Simulation summary

At the rVV10 level, cubic Ti2Ni (No. 227) (remark: doubtful: it includes the strain energy of another functional's geometry) shows a formation enthalpy of -0.27 eV atom⁻¹. In experiments on it, the formation enthalpy is -0.2622 eV/atom (solution calorimetry in liquid Al).
At the r2SCAN level, a film, in (100) orientation, of MgAgCu2 (approximately 10 Å in thickness, {110}-oriented in the parent tetragonal frame, indium in place of the outermost silver) shows an E_vac − EF of 3.94 eV.
At the PBEsol level, a neutral S vacancy defect (VS) in trigonal Zr5Sb3S (No. 162) (54-atom supercell) shows a DOS near EF (about ±0.4 eV) of 0.544 states/eV per atom.
According to r2SCAN, orthorhombic Nb5Cr (010) (No. 65) (film 20.0 angstroms in thickness) has a mean NN distance of 2.674 angstrom, a film thickness t from the outermost nuclear positions of 17.77 angstrom and a separation of the closest pair of atoms of 2.564 angstrom.
According to PBEsol, hexagonal Y4ZnC2Bi (No. 187) has a C33 of 95.26 GPa, a C44 of 23.41 GPa, a ν_VRH of 0.326, a longitudinal wave speed cL in a polycrystal of 4.258 km s⁻¹, a polycrystalline shear wave velocity of 2.164 km s⁻¹ and a Debye characteristic temperature from elastic data of 261.1 K.
At the PET-OMat-S (machine-learned potential) level, In-site Al (AlIn) in rhombohedral Ti2InN (No. 166) (1 out of 7) shows a substitutional energy of -0.16 eV.
At the r2SCAN level, a neutral Cu vacancy (next to 8 Al and 3 Ru) in RuCoCu2Al6 (P3m1) (40-atom cell) shows a mean outward NN displacement Δr around the defect of 0.009 angstrom and a largest atomic shift in the host crystal of 0.078 angstrom.
At the MEAM (force field) level, hexagonal Ti5Co (No. 194) (remark: doubtful: it relaxed to a cell whose proportions differ from the given one's by over 8%) shows a GH of 57.97 GPa, an isotropic Young's modulus in the Voigt–Reuss–Hill (VRH) scheme of 150.2 GPa, a C11 of 199.9 GPa, a C12 of 85.09 GPa, a C13 of 79.24 GPa and a C33 of 213.6 GPa.
According to MS1, a neutral Se antisite on the Ga site (SeGa) (site 3 of 4) in monoclinic ordered In0.5Ga0.5Se0.125Te0.875 (No. 6) (32-atom supercell) has a calculated electronic gap between occupied and empty levels of 0.000 eV.
According to PBEsol, L12 TaCo3 (311) (film 6.5 angstroms in thickness) has a surface energy of 3.38 J/m2.
At the PET-MAD-S 1.6 (machine-learned potential) level, Y6AgAuZn4 (I4/mmm) shows a compression modulus of 68 GPa.
At the PBEsol level, orthorhombic MnAlSi (010) (No. 62) (film 7.6 angstroms in thickness) shows a surface energy of 2.67 J/m2.
According to PBEsol, Mn-site Co (CoMn) in cubic MnCu2Ga (No. 225) (1 out of 8) has a DOS near EF (about ±0.4 eV) of 0.453 states/eV per atom, a spin polarization near the Fermi level of -26.46 %, a total spin moment per cell of 25.95 μB and a maximum local spin moment of 3.479 μB.
At the PBEsol level, a neutral Ga antisite on the Pt site (GaPt) in orthorhombic Zr4PtGa3 (No. 25) (32-atom supercell) shows a mean outward NN displacement Δr around the defect of 0.033 angstrom and a largest atomic shift in the host crystal of 0.074 angstrom.
At the r²SCAN+rVV10 level, orthorhombic Cr3Fe2Ir4 (No. 71) (remark: not the ground state; doubtful) shows a cell volume per atom of 13.2 Å³/atom.
According to r2SCAN, Ga substituting for Zn in Ti2RuZn (P4/mmm) (1 in 8) has a lattice constant a of 3.087 angstrom, a cell parameter along the c axis of 6.231 angstrom, a mean distance between the dopant and its 8 nearest neighbours of 2.720 angstrom and an atomic volume change ΔΩ/Ω0 of 0.120 %.
At the HSE06 level, the neutral H interstitial (H_i) in orthorhombic ordered Ga0.5Al0.5Sb (No. 21) (24-atom supercell) shows a calculated largest energy gap near the Fermi level of 0.737 eV and a calculated electronic gap between occupied and empty levels of 0.000 eV.
According to r2SCAN, monoclinic Ga3N2P (100) (No. 5) (film 15.2 angstroms in thickness) has a mean NN distance of 2.004 angstrom, a film thickness t from the outermost nuclear positions of 14.59 angstrom and a separation of the closest pair of atoms of 1.851 angstrom.
At the rVV10 level, orthorhombic CdSn2S3 (No. 44) shows a cell volume per atom of 25.1 Å³/atom.
According to r2SCAN, tetragonal RbCl2 (100) (No. 139) (film 11.2 angstroms in thickness) has a conduction band minimum below the vacuum level of 3.96 eV.
According to AM05, the (100) surface of YScSi (I4/mmm) (8.3 Å film) has an E_vac − EF of 2.34 eV.
At the PBEsol level, a neutral Zn vacancy defect (VZn) in orthorhombic ZnBiInS4 (No. 74) (28-atom supercell) (remark: doubtful: the moment doesn't fit the electron count, so bands are partly filled on this k-mesh) shows a total spin moment per cell of 0.558 μB and a maximum local spin moment of 0.042 μB.
At the r2SCAN level, Co-site Ru (RuCo) (site 1 of 3) in rhombohedral Co3NiAl3 (No. 160) (dopant: Ru, 16.7%) (remark: doubtful) shows a total spin moment per cell of 8.537 μB.
At the PBEsol level, tetragonal Co4Cu (No. 87) shows a cell volume per atom of 10.6 Å³/atom.
According to HISS, a (100) film of KGeF3 (about 14 Å thick (on the ordered crystal's own axes), with Na for the outermost K) has an ionisation energy of 6.99 eV.
At the PET-OMAD-S (machine-learned potential) level, tetragonal Ir3RhAl4 (100) (No. 139) (film 4.2 angstroms in thickness) shows a surface energy of 2.19 J/m2.
According to PBEsol, Pd-site Cu (CuPd) (site 3 of 3) in trigonal Fe3Co4Pd3 (No. 156) (dopant: Cu, 16.7%) has a lattice constant a of 2.589 angstrom, a cell parameter along the c axis of 20.84 angstrom, a mean distance between the dopant and its 12 nearest neighbours of 2.567 angstrom and an atomic volume change ΔΩ/Ω0 of -1.386 %.
At the SevenNet-l3i5 (machine-learned potential) level, S substituting for B in CrB-type NbB (Cmcm) (1 in 14) shows a substitutional energy of 0.96 eV.
At the r²SCAN+SOC level, cubic TiRuRhIn (110) (No. 216) (film 6.6 angstroms in thickness) shows a DOS near EF (about ±0.2 eV) of 0.658 states/eV per atom.
At the HSE06 level, a neutral Al vacancy (4-fold site) in BaZnAl3 (I4mm) (45-atom cell) shows a DOS near EF (about ±0.4 eV) of 0.293 states/eV per atom.
According to rVV10, a 2D slab of rhombohedral Cu2TeBr6 (No. 148) (2 monolayers) has an ionisation energy of 5.96 eV.
At the HSE12s level, BeAs2 (C2/c) shows a calculated largest energy gap near the Fermi level of 1.030 eV and a calculated electronic gap between occupied and empty levels of 1.030 eV.